Simulation summary

We ran r2SCAN meta-GGA on WTaCSi (R3m) (-1% biaxial strain in the (0001) plane) and found that its calculated energy gap is 0.00 eV. We ran HSE06 hybrid DFT on TiZrHf2S8 (P2/m) (+3% uniaxial strain along [010]) and found that its calculated direct band gap is 1.262 eV. When CeNa2Te2F (Cmmm) is calculated with SevenNet-0 (machine-learned potential), the heat of formation is -1.65 eV atom⁻¹. When NbMo (Pm-3m) is calculated with DFT (PBEsol), the density of electronic states g(E) within roughly 0.2 eV on either side of the Fermi level is 0.561 states/eV per atom, the average Fermi velocity is 8.687 10⁵ m/s, the isotropic shear modulus μ (Hill approximation) is 87.97 GPa, the E_VRH is 234.4 GPa, the ΔE relative to R-3m is -397.8 meV atom⁻¹ and the Poisson's ratio (Voigt–Reuss–Hill average) is 0.332. We ran PBE+U on Cr3CuLaO8 (P3m1) and found that its cell length a is 5.993 Å and its cell parameter along the c axis is 5.255 Å. We ran DFT (PBE) on Mg (Fm-3m) and found that its volume per atom is 22.9 A^3/atom. Experiment gives Mg (P63/mmc) a volume of 23.79 Å³/atom (diffraction). We ran PBE+D3(BJ) on Sb2S3 (R-3m) (+0.75% biaxial strain in the (0001) plane) and found that its E_strain is 0.878 meV atom⁻¹ and its average in-plane stress (tensile positive) is 0.799 GPa. When Cd4SeTe3 (Pmm2) (-4.5% biaxial strain in the (100) plane) is calculated with r2SCAN+rVV10, the m_h* (harmonic average over directions) is 0.225 m0. When Ti2ZrBa3O9 (P4/mmm) (-3.6% biaxial strain in the (001) plane, other dimensions held) is calculated with PET-OMAD-S (machine-learned potential), the E_strain is 48.07 meV atom⁻¹ and the average in-plane stress (tensile positive) is -17.75 GPa. We ran SCAN on W2CaBaO8 (I-4) (remark: doubtful) and found that its average electron effective mass is 2.07 m0. When SnTiSr2O6 (C2/m) is calculated with DFT-LDA, the calculated energy gap is 2.97 eV. We ran PET-MAD-S 1.6 (machine-learned potential) on In2AsSb (P3m1) and found that its volume per atom is 31.6 A^3/atom. When NbZr4HfN6 (Cm) (+3% biaxial strain in the (001) plane) is calculated with r2SCAN meta-GGA, the cell length a is 17.16 Å, the b lattice parameter is 3.310 Å, the cell parameter along the c axis is 5.494 Å, the ρ_calc is 8.138 g cm⁻³, the average nearest-neighbour interatomic distance is 2.239 Å and the shortest Nb–X distance (X in the first shell) is 2.248 Å. We ran DFT (PBEsol) on cubic TiSrO3 (at 16 GPa) and found that its static dielectric constant ε_0 is 132.3. In experiments on TiSrO3 (Pm-3m) at ambient pressure, the static permittivity is 310 (300 K, at 10-1000 GHz). We ran HSEsol on MoWO6 (Cmmm) (at 15 GPa) and found that its calculated direct band gap is 1.257 eV. When B4N3P (C2/m) is calculated with r2SCAN+SOC, the density of electronic states g(E) within roughly 0.4 eV on either side of the Fermi level is 0.070 states/eV per atom. When AlGaInSb3 (P63mc) is calculated with DFT (PBEsol), the bulk elastic modulus is 48 GPa. We ran r2SCAN meta-GGA on SrCuSb (P63/mmc) (remark: without LO-TO splitting) and found that its ω_max(Γ) is 183 1/cm. When MnI2 (C2/m) (+3.6% uniaxial strain along [010], other dimensions held) is calculated with DFT-LDA (remark: doubtful), the average electron effective mass is 1.45 m0. When HfTaC2 (R-3m) is calculated with optB88-vdW, the density of electronic states g(E) within roughly 0.2 eV on either side of the Fermi level is 0.289 states/eV per atom and the average Fermi velocity is 7.248 10⁵ m/s. We ran SevenNet-l3i5 (machine-learned potential) on Si3C5 (P-43m) (-2.25% biaxial strain in the (001) plane) and found that its volume per atom is 9.2 A^3/atom. When SrB6 (Pm-3m) (-1.6% uniaxial strain along [110]) is calculated with vdW-DF-C09, the volume per atom is 10.6 A^3/atom. When WNbZr2C4 (C2/m) (+1.2% uniaxial strain along [100]) is calculated with r2SCAN meta-GGA, the calculated energy gap is 0.00 eV. When a two-dimensional (2D) nanosheet of MoSeTe (-0.75% uniaxial strain in its plane, at right angles to a shortest lattice vector) is calculated with DFT (PBE), the m_h* (harmonic average over directions) is 0.834 m0, the E_strain is 0.602 meV atom⁻¹ and the uniaxial membrane stress (negative in compression) is -0.693 N/m.